First-principles data

[TM] GaAlB2N4 [Cm, No. 8], biaxially strained by -2.4% in the (100) plane (remark: doubtful: the cell isn't fully relaxed): volume = 8.0 Å^3/atom
[SevenNet-l3i5 (machine-learned potential)] LiAgGa2S4 [I-42m, No. 121], biaxially strained by -1.2% in the (001) plane: volume = 20.8 Å^3/atom
[DFT (LDA)] CaCuSn [P4/nmm, No. 129]: volume = 21.6 Å^3/atom
[DFT-r2SCAN] LN-type zinc metastannate, [0001] axis strained uniaxially by +2.25%: volume = 11.4 Å^3/atom
[BLYP] Y3Au2Si [P4/mmm, No. 123]: volume = 24.1 Å^3/atom
[PET-MAD-S 1.6 (machine-learned potential)] ZnTaN2 [I4_1/amd, No. 141]: volume = 10.1 Å^3/atom
[PBEsol+D3(BJ)-ATM] ScInS2 [P6_3/mmc, No. 194], biaxially strained by -3% in the (0001) plane: volume = 19.6 Å^3/atom
[DFT-PBEsol] TiZrGe [P4/nmm, No. 129]: volume = 17.9 Å^3/atom
[HISS] SrTiSi2O7 [Cmcm, No. 63], [001] axis strained uniaxially by +1.5%: volume = 12.5 Å^3/atom
[DFT-PBEsol] chalcopyrite ZnSnAs2 [I-42d]: volume = 25.0 Å^3/atom; vs observed: volume 25.04 Å³/atom (diffraction)
[r2SCAN+D3(BJ)] AlYO3 [P2_1/m, No. 11]: volume = 13.5 Å^3/atom; vs observed: AlYO3 (P63/mmc): volume 12.34 Å³/atom (diffraction)
[DFT-PBEsol] Hf2GaN [R3m], at 5 GPa: volume = 14.7 Å^3/atom